HfBa₂S₄ (I4/mmm)
functional: GGA-PBEsol
remark: doubtful
mean electronic relative permittivity: 7.289
long-wavelength refractive index (mean over directions): 2.700

I₂Br (C2), +1% [010] uniaxial strain
functional: r2SCAN+D3(BJ)
longest distance from Br to its first shell of neighbours: 2.763 Å

HfMg₂O₄ (C2/m), -2.25% equibiaxial strain in (100), other strain components zero
functional: r2SCAN+D3(BJ)
calculated band gap: 4.6 eV

GaCuPd₂ (P4/mmm)
functional: HSE06
elastic constant C33: 196.6 GPa
elastic constant C44: 83.68 GPa
Poisson's ratio (Hill average): 0.325
longitudinal speed of sound in a polycrystal: 4.835 km/s
transverse speed of sound in a polycrystal: 2.464 km/s
elastic Debye temperature: 341.9 K

Ca4BaTe5 (I4/mmm)
functional: r²SCAN
remark: without LO-TO splitting
highest zone-center phonon frequency: 195 cm-1

TlAgGeF₆ (P312), biaxially strained by -4.5% in the (0001) plane
functional: DD-r2SCANH
calculated smallest direct gap: 7.796 eV

WTiSSe₃ (P3m1)
functional: rVV10
remark: without LO-TO splitting
highest zone-center phonon frequency: 328 cm-1

MgCdGe2As4 (I-4)
functional: r²SCAN
remark: without LO-TO splitting
highest zone-center phonon frequency: 293 cm-1

Ni₂TaSi₂ (I4/mmm)
functional: MACE-MPA-0 (machine-learned potential)
remark: without LO-TO splitting
highest zone-center phonon frequency: 532 cm-1

Au₄Cr (C2/m)
functional: HSE06
volume: 17 Å³/atom

AuLi₂Cl (Fm3̄m)
functional: HSEsol
calculated band gap: 1.1 eV

Pt₂PdCoN (P4/mmm)
functional: OFR2
net magnetic moment: 0.4 μB/atom

Mg2GeO4 (Imma)
functional: PET-OMat-S (machine-learned potential)
volume: 11 Å³/atom
expt.: Mg2GeO4 (Fd-3m): volume = 10.01 Å³/atom (diffraction)

Pb2SnCdSe4 (Pm)
functional: MACE-MPA-0 (machine-learned potential)
remark: without LO-TO splitting
highest zone-center phonon frequency: 175 cm-1

plumbous oxide (Pnma), at 3 GPa
functional: r2SCAN+rVV10
lowest optical phonon at the zone centre (negative if imaginary): 20.43 cm⁻¹

Pd₄HfLu₃ (Cm), -0.8% [001] uniaxial strain
functional: GGA-PBEsol
calculated band gap: 0.0 eV